Computed values

## TiW (#221)
r2SCAN results
volume: 15.8 Å³ per atom

## CaPbO3 (Pnma)
r2SCAN results
volume: 13.7 Å³ per atom

## MgB2C2 (#64)
r2SCAN results
volume: 9.5 Å³ per atom

## RuPtBe2 (Fm-3m)
r2SCAN results
volume: 10.9 Å³ per atom

## Sc6ON2 (#164)
r2SCAN results
volume: 15.8 Å³ per atom

## Ti2Ta5V2Ge3C6 (#187)
r2SCAN results
volume: 12.4 Å³ per atom

## C15 ErPt2
r2SCAN results
volume: 18.3 Å³ per atom
measured: volume 18.11 Å³/atom (diffraction)

## ZrGe3 (Cmcm)
r2SCAN results
volume: 18.4 Å³ per atom

## Ti8Ga4N (Pmmm)
r2SCAN results
volume: 15.3 Å³ per atom

## Hf3SiC2 (P63/mmc)
r2SCAN results
volume: 14.5 Å³ per atom

## Hf3N (#166)
r2SCAN results
volume: 17.2 Å³ per atom

## Ga2Ti2O7 (#87)
r2SCAN results
volume: 11.3 Å³ per atom

## Ta2N3F (#38)
r2SCAN results
volume: 13.3 Å³ per atom

## PbY2HfTa2O12 (#13)
r2SCAN results
volume: 12.7 Å³ per atom

## BeGeN2 (#33)
r2SCAN results
volume: 9.2 Å³ per atom

## Ti3InB4 (#187)
BEEF-vdW results
volume: 11.3 Å³ per atom

## Ba4N2Br (#166)
r2SCAN+rVV10 results
volume: 31.4 Å³ per atom

## LuB3 (#51)
r2SCAN results
volume: 10.0 Å³ per atom

## HfNbS (#62)
r2SCAN results
volume: 16.6 Å³ per atom

## Hf6RuSb2 (#189)
r2SCAN results
volume: 21.0 Å³ per atom

## Ti3P (Cmcm)
PBEsol results
volume: 15.0 Å³ per atom

## perovskite calcium stannate
r2SCAN results
volume: 12.4 Å³ per atom
measured: volume 12.42 Å³/atom (diffraction)

## BiIn4Sb3O16 (#2)
r2SCAN results
volume: 12.5 Å³ per atom

## Ta12Ni11B10 (#187)
r2SCAN results
volume: 11.7 Å³ per atom